DFT results

At the PBE+D3(BJ) level, ZnSiO3 (space group C2/m) shows an average volume per atom of 10.6 Å³/atom. Measurements on ZnSiO3 (C2/c) find a volume of 11.05 Å³/atom (diffraction). At the r2SCAN level, cubic SbRb3 shows a mass per unit volume of 3.624 g/cm3, an average distance from each atom to its closest neighbor of 3.832 Å, a unit-cell parameter a of 8.850 Å and a ⟨d⟩ from the Rb site to its 8 NNs of 3.832 Å. Experiment gives it a = 8.84 Å (BiF3 type). Experiment gives SbRb3 (cubic) a density of 3.64 g/cm³ (X-ray density). According to MACE-MPA-0 (machine-learned potential), orthorhombic ordered Si0.5Sn0.5 (space group Pmma) (-3% strain applied along the [010] axis) has a strain energy per atom of 3.564 meV atom⁻¹ and an axial stress under uniaxial loading (tensile positive) of -1.383 GPa. At the PET-OMat-S (machine-learned potential) level, Pb2TiVS6 (space group Pmm2) (+1.6% biaxial strain in the (001) plane) (remark: doubtful: it relaxed to a cell whose proportions differ from the given one's by over 8%) shows an average volume per atom of 24.9 Å³/atom. At the PET-OMat-S (machine-learned potential) level, 24R-zinc(II) sulfide ((11-20) plane strained biaxially by +1.5%) shows an average volume per atom of 20.6 Å³/atom. Experiment gives unstrained ZnS (4-layer polytype, P63mc) a volume of 19.81 Å³/atom (diffraction). According to PBEsol, trigonal ordered ZnS0.5Se0.5 (space group P3m1) ((0001) plane strained biaxially by -2.4%) has an average volume per atom of 20.1 Å³/atom. According to MACE-MPA-0 (machine-learned potential), tetragonal ordered LaGa0.5Al0.5O3 (space group P4/mcc) has an average volume per atom of 11.6 Å³/atom. At the PBE level, MgZnO2 (space group P3m1) shows a minimum optical phonon frequency ω_min at the Γ point (imaginary modes negative) of 129.6 cm-1. According to PBEsol, trigonal Ti2PbSiO8 (space group P3m1) (under 3 GPa pressure) has a unit-cell parameter a of 5.818 Å, a lattice constant c of 9.610 Å, a mass per unit volume of 2.705 g/cm3, an average distance from each atom to its closest neighbor of 1.724 Å, a minimum distance from Si to its nearest neighbors of 1.600 Å and a maximum distance from Si to its first-shell neighbors of 1.618 Å. At the PBE level, monoclinic V2CrNbTa2C4 (space group Pm) shows a density of electronic states g(E) within roughly 0.2 eV on either side of the Fermi level of 0.595 states/eV per atom, a spin polarization near the Fermi level of 4.74 % and a largest local spin magnetic moment μ_spin of 0.260 μ_B. According to PBEsol, tetragonal Pd3Ca2Ba2HgO8 (space group P4/mmm) has a density of electronic states g(E) within roughly 0.4 eV on either side of the Fermi level of 0.242 states/eV per atom. According to PBEsol, tetragonal Ti2PbBaO6 (space group P4/mmm) has an average volume per atom of 12.4 Å³/atom.